{"formula": "cubic Laves phase Au2Pb", "case": "(110) plane strained biaxially by +3.6%", "expt.": "unstrained Au2Pb (Fd-3m): band gap 0 eV (a metal, no gap)", "xc": "LDA", "calculated band gap [eV]": 0.00}
{"formula": "MgAg2", "sg": "Fd-3m", "xc": "PET-OMat-S (machine-learned potential)", "average volume per atom [Å3/atom]": 19.9}
{"formula": "Ba2SbNbO6", "sg": "Amm2", "xc": "MACE-MPA-0 (machine-learned potential)", "average volume per atom [Å3/atom]": 16.0}
{"formula": "Cs2AgInCl6 double perovskite", "case": "uniaxial strain ∥ [111]: -2%", "expt.": "unstrained Cs2AgInCl6 (Fm-3m): volume 28.68 Å³/atom (213 K, diffraction)", "xc": "PBEsol", "average volume per atom [Å3/atom]": 27.8}
{"formula": "Zn2TeS", "sg": "P-4m2", "expt.": "ZnS0.5Te0.5 (alloy): band gap 2.36 eV", "xc": "PBE", "calculated band gap [eV]": 0.89}
{"formula": "Nb2TiWS8", "sg": "Cm, monoclinic", "xc": "HSE06", "calculated band gap [eV]": 0.00}
{"formula": "C15 TaV2", "expt.": "volume 15.29 Å³/atom (diffraction)", "xc": "PET-OMat-S (machine-learned potential)", "average volume per atom [Å3/atom]": 15.1}
{"formula": "Co", "sg": "Fm-3m", "case": "at 5 GPa", "expt.": "Co (Fm-3m) at ambient pressure: volume 11.13 Å³/atom (diffraction)", "xc": "PET-OMat-S (machine-learned potential)", "average volume per atom [Å3/atom]": 10.0}
{"formula": "Pt3PdSi4", "sg": "Pm, monoclinic", "xc": "r2SCAN", "electronic density of states near the Fermi level (within about 0.2 eV) [states/eV per atom]": 0.217}
{"formula": "Cd4HgS5", "sg": "Imm2", "case": "+3% biaxial strain in the (001) plane, other dimensions held", "xc": "PET-MAD-S 1.6+D3(BJ) (machine-learned potential)", "strain energy [meV/atom]": 16.90, "average in-plane stress (tensile positive) [GPa]": 3.372}
{"formula": "CdSnS2", "sg": "P4mm, tetragonal", "case": "at 2 gigapascals", "xc": "rev-vdW-DF2", "lattice parameter a [angstrom]": 4.959, "c-axis length [angstrom]": 3.645, "density [g/cm^3]": 5.468, "mean distance to the closest neighbouring atom [angstrom]": 2.645, "smallest first-neighbour distance of tin [angstrom]": 2.787, "largest Sn–ligand distance in the first coordination shell [angstrom]": 2.787}
{"formula": "MgO", "sg": "Fm-3m", "case": "+1.5% uniaxial strain along [110], other dimensions held", "xc": "PBE", "electron effective mass [m₀]": 0.33}
{"formula": "WReS2Te2", "sg": "P-6m2, hexagonal", "xc": "PBE+D3(BJ)", "density [g/cm^3]": 9.163, "mean distance to the closest neighbouring atom [angstrom]": 2.558, "lattice parameter a [angstrom]": 3.379, "c-axis length [angstrom]": 12.64, "average Re-site bond length (6 nearest neighbors) [angstrom]": 2.409}
{"formula": "Mg2ZnCd3SSe5", "sg": "P3m1, trigonal", "xc": "RPBE", "average volume per atom [Å3/atom]": 28.6}
{"formula": "MgCa2TeO6", "sg": "Fm-3m, cubic", "xc": "PBEsol", "average volume per atom [Å3/atom]": 11.8}
{"formula": "TaVC2", "sg": "P-6m2, hexagonal", "xc": "PBE", "electronic density of states near the Fermi level (within about 0.2 eV) [states/eV per atom]": 0.589, "average Fermi velocity [10⁵ m/s]": 4.298}